| formula | space group | system | experimental value | method | remark | result |
|---|---|---|---|---|---|---|
| titanium(III) phosphide | P-6m2 | - | - | DFT-r2SCAN | - | atomic volume 15.8 A^3/atom |
| GaAlTe3 | R3c | - | - | PET-OMAD-S (machine-learned potential) | - | Voigt–Reuss–Hill shear modulus 14.55 GPa; modulus of elasticity (Hill average) 40.18 GPa; elastic tensor component C11 86.34 GPa; elastic tensor component C12 47.87 GPa; elastic tensor component C13 38.04 GPa; elastic tensor component C33 85.40 GPa |
| Na2HgSnSe2S2 | C2 | - | - | DFT (LDA) | doubtful: it includes the strain energy of another functional's geometry | energy of mixing ΔE_mix (reference states: Na2HgSnSe4 and Na2HgSnS4, both in space group I-4) 1.241 meV per atom |
| CdGaAlSSe3 | P1 | +1% biaxial strain in the (001) plane | - | DFT-PBEsol | - | lowest ω_opt(Γ) (< 0 if imaginary) 64.22 cm-1 |
| cubic BaFeO3 | Pm-3m | - | - | DFT-r2SCAN | without LO-TO splitting | highest Γ-point phonon frequency 448 cm-1 |
| NbCo2Cu | Fm-3m | on the lattice of NbCo2Al | - | HSE03 | - | calculated band gap 0.00 eV |
| LuZrRu2 | Fm-3m | - | - | WC | doubtful: it includes the strain energy of another functional's geometry | energy of mixing ΔE_mix (reference states: LuRu and ZrRu, both in space group Pm-3m) -37.42 meV per atom |
| K3HCl2 | P-3m1 | -0.75% uniaxial strain along [11-20] | - | DFT-HSE06 | - | calculated band gap 4.67 eV |
| Cu3Te2 | R32 | - | - | PET-OMat-S (machine-learned potential) | - | atomic volume 20.0 A^3/atom |
| zinc-blende mercury(II) selenide | F-43m | -2% biaxial strain in the (111) plane | - | DFT-PBEsol | - | lowest ω_opt(Γ) (< 0 if imaginary) 128.2 cm-1 |
| orthorhombic calcium metagermanate perovskite | - | -2.25% biaxial strain in the (100) plane | - | evGW0@PBEsol | - | calculated band gap 4.80 eV |
| BaSiS3 | C2/m | - | - | AM05 | doubtful: it includes the strain energy of another functional's geometry | E_form -1.30 eV/atom |
| K2CuBi | Cmcm | - | - | PET-MAD-S 1.6 (machine-learned potential) | - | bulk modulus B0 18 GPa |
| nickel(II) stannate | R-3 | - | - | rev-vdW-DF2+U | - | maximum spin magnetic moment on a single atom 1.764 μB |
| Ti3Au2Ga | P4/mmm | - | - | DFT (LDA) | - | density of states N(E) averaged over approximately EF ± 0.2 eV 1.023 states/eV per atom |
| InGa3Se4Te2 | Cm | - | - | DFT-PBEsol | - | E_form -0.42 eV/atom |
| Hg2Ag3 | C2/m | - | - | DFT-r2SCAN | - | atomic volume 19.1 A^3/atom |
| KMgBiCl6 | P312 | - | - | DFT-PBEsol | - | atomic volume 30.0 A^3/atom |
| MgZnSn2O6 | Imm2 | - | - | DFT-PBEsol | - | E_form -1.62 eV/atom |
| Ca2SeTe | R3m | - | - | PBEsol+D3(BJ) | - | atomic volume 37.0 A^3/atom |
| MgAg2SnS4 | I-42m | - | - | vdW-DF2 | doubtful: the gap is so narrow that the bands may be inverted | average electron effective mass 0.09 mₑ |
| Sr4AlGa3O10 | Fmm2 | on the lattice of Ca4AlGa3O10 | - | DD-RSH-CAM | - | calculated lowest direct bandgap 6.183 eV |
| silicon(IV) selenide | I4/mcm | - | SiSe2 (Ibam): volume 28.28 Å³/atom (diffraction) | HSE06+D3(BJ) | - | atomic volume 27.9 A^3/atom |
| SiO2 | P21/c | +1.5% biaxial strain in the (100) plane, other dimensions held | unstrained SiO2 (amorphous): electronic permittivity 2.13 (293 K, square of refractive index); unstrained SiO2 (amorphous, vitreous silica): refractive index 1.45 | DFT-PBEsol | - | lowest ω_opt(Γ) (< 0 if imaginary) 25.14 cm-1; orientationally averaged electronic relative permittivity εr,∞ 2.222; directionally averaged long-wavelength refractive index 1.491 |
| KNaIn2I2Br2 | P2/m | - | - | DFT-PBEsol | - | E_form -1.10 eV/atom |
| ZrTaIr2 | Pm | - | - | DFT-PBEsol | - | atomic volume 16.9 A^3/atom |
| Hf2Cr3Mn | R-3m | +2.4% uniaxial strain along [11-20] | - | DFT-PBEsol | - | atomic volume 14.2 A^3/atom |
| Na2Cu2SeTe | P-6m2 | - | - | DFT-HSE06 | - | a-axis length 4.299 Å; c lattice constant 8.414 Å; theoretical density 4.681 g/cm3; mean NN distance 2.718 Å |
| ZnTe | F-43m | +1.5% biaxial strain in the (111) plane | unstrained ZnTe (F-43m): band gap 2.39 eV (2 K) | WC | - | calculated band gap 0.91 eV |
| CuAlGaS3Br | Cm | - | - | DFT-PBEsol | - | transverse acoustic velocity vT in polycrystalline form 2.556 km s⁻¹; Debye temperature from elastic constants 306.8 K |
| KNaSn2Cl6 | R3 | - | - | DFT-PBEsol | - | lowest ω_opt(Γ) (< 0 if imaginary) 50.48 cm-1; orientationally averaged electronic relative permittivity εr,∞ 3.784; directionally averaged long-wavelength refractive index 1.945; refractive index difference ne − no -0.015 |
| Al2B | P-3m1 | - | - | DFT-HSE06 | - | atomic volume 12.7 A^3/atom |